Calculated properties

In2TeSe [R3m] by rSCAN -> electron effective mass m* 0.10 m_0
La2ScInO6 [P2_1/c], +2.4% (001) biaxial strain, out-of-plane dimension fixed by vdW-DF-C09 -> electron effective mass m* 0.57 m_0
zinc-blende CdSe [F-43m], +1% biaxial strain in the (001) plane by PBE -> electron effective mass m* 0.05 m_0; vs expt.: CdSe (F-43m): electron mass = 0.119 m_e (film, doped, 10.5 nm, 4.2 K, cyclotron resonance)
CuHFCl [R3m], +2% (0001) biaxial strain by LDA -> electron effective mass m* 0.34 m_0
Si3Ge3N8 [Pm], -2.25% (001) biaxial strain by PBEsol -> electron effective mass m* 0.39 m_0
AgH4GaO4 [P2/m] by PBE -> electron effective mass m* 0.36 m_0
Al2AsSb [F-43m], -0.5% (001) biaxial strain by PBE -> electron effective mass m* 0.10 m_0
GeSi11 [Cm] by GFN1-xTB (tight binding) (remark: doubtful) -> electron effective mass m* 0.36 m_0
YLuAl2O6 [P-3m1] by optB88-vdW -> electron effective mass m* 0.39 m_0
SrLuGaO4 [I4mm] by PBE -> electron effective mass m* 0.33 m_0
β-Mg2P2O7 [C2/m], +1.6% biaxial strain in the (001) plane by PBE+D3(BJ) -> electron effective mass m* 0.45 m_0
Bi2PbZrO6 [Pmm2] by PBEsol -> electron effective mass m* 0.59 m_0